CdHgSe2 in P-4m2 by DFT-LDA → ΔEf -0.35 eV atom⁻¹
ringwoodite (magnesium orthosilicate) by GGA-PBEsol (remark: without LO-TO splitting) → highest phonon wavenumber at q = 0 (without LO–TO splitting) 811 cm-1; vs observed: highest zone-centre phonon = 834 cm⁻¹ (Raman)
rhombohedral germanium telluride, (0001) in-plane biaxial strain of +1% by B3LYP → calculated energy gap 1.37 eV; vs observed: unstrained GeTe (R3m): optical gap = 0.8 eV (crystalline, approximate absorption edge, probably Burstein-shifted above the true gap)
fcc gold, +2% biaxial strain parallel to (001), zero out-of-plane strain by r²SCAN → intrinsic resistivity at 300 K 4.0 μΩ-cm; vs observed: unstrained Au (fcc, Fm-3m): resistivity = 2.2 μΩ cm (300 K)
CaSn in Cmcm by GGA-PBEsol (remark: without LO-TO splitting) → highest phonon wavenumber at q = 0 (without LO–TO splitting) 183 cm-1
D022 vanadium trialuminide in I4/mmm by GGA-PBE → mean Fermi speed 2.107 10⁵ m/s
alpha-magnesium, (0001) in-plane biaxial strain of +1.5% by GGA-PBE → lowest q = 0 optical phonon frequency ν_opt (minus sign if imaginary) 156.6 cm-1
tetragonal ordered Mg0.5Zn0.5O in P-4m2, (100) in-plane biaxial strain of +1.6% by PW91 → electron effective mass m* 0.25 m_0
trigonal ordered Ga0.5Al0.5N in P3m1 by GGA-PBEsol → c13 98.34 GPa, c33 381.1 GPa, c44 96.97 GPa, Poisson's ratio (Voigt–Reuss–Hill average) 0.260, Vickers hardness (empirical model) 16.93 GPa, polycrystalline longitudinal elastic wave velocity vl 8.545 km/s
trigonal HfNbC2 in P-3m1 by r²SCAN → electronic density of states near the Fermi level (within about 0.2 eV) 0.301 states/eV per atom, mean Fermi speed 5.780 10⁵ m/s
zinc blende boron arsenide by r²SCAN → cell volume per atom 13.7 Å³/atom; vs observed: volume = 13.63 Å³/atom (diffraction)
moissanite-6H (silicon carbide), -1.5% uniaxial deformation along [0001] by GFN1-xTB (tight binding) → electron effective mass m* 0.61 m_0; vs observed: unstrained SiC (6H, P63mc): electron mass = 0.61 m_e
ZnHgS2 in P-4m2 by WC → ZnS–HgS mixing energy (F-43m endmembers as reference) 21.50 meV/atom
trigonal HfSiC2 in P3m1 by PET-MAD-S 1.6 (machine-learned potential) → compression modulus 168 GPa
B3As2Bi in P3m1, on the lattice of B3As2Sb by GGA-PBEsol → average nearest-neighbor distance 2.066 Å, average Bi-site bond length (4 nearest neighbors) 2.241 Å
wurtzite zinc sulphide, (0001) in-plane biaxial strain of -3% by PBEsol+D3 → electron effective mass m* 0.18 m_0; vs observed: unstrained ZnS (P63mc): electron mass = 0.28 m_e (experimental value quoted from Madelung's 1992 compilation)